Computed values

We ran r2SCAN+rVV10 on Br$_{2}$GeLa$_{2}$ (R$\bar{3}$m, #166) and found that its mean atomic volume is 33 Å³/atom.
We ran r²SCAN on BPt$_{6}$Ti$_{2}$ (Fm$\bar{3}$m, #225) and found that its mean atomic volume is 15 Å³/atom.
We ran optB88-vdW on O$_{6}$PtSr$_{2}$Ti (Fm$\bar{3}$m, #225) and found that its mean atomic volume is 12 Å³/atom.
When CaF$_{6}$Tc (P312, #149) is calculated with PET-MAD-S 1.6 (machine-learned potential), the mean atomic volume is 15 Å³/atom.
We ran GGA-PBEsol on NaO$_{6}$ScTa$_{2}$ (Fm$\bar{3}$m, #225) and found that its mean atomic volume is 12 Å³/atom.
We ran PET-OMat-S+D3(BJ) (machine-learned potential) on S$_{3}$Se$_{3}$Sn$_{2}$Ti (R3, #146) (ε_[11$\bar{2}$0] = -2%, uniaxial) and found that its mean atomic volume is 23 Å³/atom.
When MnPt3Ni4 (P4/mmm) is calculated with PET-OMat-S (machine-learned potential) (remark: not the ground state), the mean atomic volume is 13 Å³/atom.
When Ga2InAs3 (Cmc21) is calculated with GGA-PBEsol, the mean atomic volume is 24 Å³/atom.
We ran GGA-PBEsol on Mn$_{2}$Pt (P$\bar{3}$m1, #164) (at 20 GPa) and found that its mean atomic volume is 12 Å³/atom.
We ran PET-OMAD-S (machine-learned potential) on SnC6Si (Amm2) and found that its mean atomic volume is 18 Å³/atom.
When Sc5Ag4Zn (P4/mmm) is calculated with HSE06, the mean atomic volume is 20 Å³/atom.
When F$_{6}$MoSr (Fm$\bar{3}$m, #225) is calculated with r²SCAN, the mean atomic volume is 21 Å³/atom.
When HfO$_{8}$Ta$_{3}$ (P2/c, #13) is calculated with GGA-PBEsol, the mean atomic volume is 10 Å³/atom.
We ran Stillinger-Weber (force field) on ordered Cd$_{0.625}$Hg$_{0.375}$S (P3m1, #156) (P3m1-ordered, unlike-pair fraction 38%) and found that its mean atomic volume is 25 Å³/atom.
We ran MACE-MPA-0 (machine-learned potential) on BaMgOP$_{2}$Sr$_{2}$ (I4mm, #107) and found that its mean atomic volume is 26 Å³/atom.
When carbonyl sulfide (R3m, #160) is calculated with HSE06+D3, the mean atomic volume is 23 Å³/atom.
We ran CHGNet 0.3.0+D3(BJ) (machine-learned potential) on chalcopyrite copper indium sulfide (at 6 GPa) and found that its mean atomic volume is 20 Å³/atom. Experimentally, CuInS2 (I-42d) at ambient pressure has a volume of 21.04 Å³/atom (diffraction).
When BiI2 (C2/m) is calculated with PBEsol+D3(BJ), the mean atomic volume is 37 Å³/atom.
We ran TPSS on Bi2RuTiO6 (C2/m) and found that its mean atomic volume is 13 Å³/atom.
When S$_{5}$SeTeZn$_{7}$ (R3m, #160) (ε_[0001] = +0.5%, uniaxial) is calculated with r²SCAN, the mean atomic volume is 21 Å³/atom.
When MnReV$_{6}$ (Cmmm, #65) is calculated with GGA-PBEsol, the mean atomic volume is 13 Å³/atom.
When Co$_{3}$Rh$_{5}$ (P4/mmm, #123) is calculated with GGA-PBEsol, the mean atomic volume is 12 Å³/atom.
When Ga$_{3}$PdSr$_{2}$ (P6$_{3}$/mmc, #194) is calculated with BEEF-vdW, the mean atomic volume is 23 Å³/atom.
When zinc antimonate (C2/m, #12) (at 20 GPa) is calculated with r²SCAN, the mean atomic volume is 11 Å³/atom. As measured, ZnSb2O6 (P42/mnm) at ambient pressure has a volume of 11.19 Å³/atom (diffraction).
When Cu$_{4}$In$_{2}$ScTi (P4/mmm, #123) (P4/mmm-ordered, unlike-pair fraction 67%) is calculated with GGA-PBEsol, the mean atomic volume is 16 Å³/atom.
When osmium tetroxide (I$\bar{4}$2m, #121) is calculated with r2SCAN+D3(BJ), the mean atomic volume is 15 Å³/atom. Experimentally, OsO4 (C2) has a volume of 16.43 Å³/atom (diffraction).
We ran OFR2 on B$_{6}$CrNbTa$_{4}$ (P2/m, #10) and found that its mean atomic volume is 12 Å³/atom.
When Fe$_{2}$NiPdSn$_{4}$Ta$_{4}$ (I$\bar{4}$, #82) is calculated with r2SCAN+rVV10, the mean atomic volume is 18 Å³/atom.
We ran PET-OMat-S (machine-learned potential) on TaW2Mo5 (P4/mmm) and found that its mean atomic volume is 16 Å³/atom.
When magnesium hexafluorostannate (R$\bar{3}$, #148) (at 10 GPa) is calculated with r²SCAN, the mean atomic volume is 11 Å³/atom.
When potassium tantalate (Pnma, #62) (at 3 GPa) is calculated with r²SCAN, the mean atomic volume is 15 Å³/atom. When KTaO3 (Pm-3m) at ambient pressure is measured, the volume is 12.69 Å³/atom (298 K, diffraction).
When NbSSe (P$\bar{3}$m1, #164) (P$\bar{3}$m1-ordered, unlike-pair fraction 12%) is calculated with GFN1-xTB (tight binding), the mean atomic volume is 16 Å³/atom.